GdRhIn5 (P4/mmm): calculated and measured properties

### Lattice constant c
| source | value | notes |
|---|---|---|
| GGA-PBEsol | 7.408 Å | calculated |
| expt. | 7.439 Å | single crystal, single-crystal X-ray diffraction |
| expt. | 7.43 Å | tetragonal, single crystal, 20 K, synchrotron x-ray diffraction |

### Lattice constant a
| source | value | notes |
|---|---|---|
| GGA-PBEsol | 4.6 Å | calculated |
| expt. | 4.607 Å | tetragonal, single crystal, 300 K, synchrotron x-ray diffraction |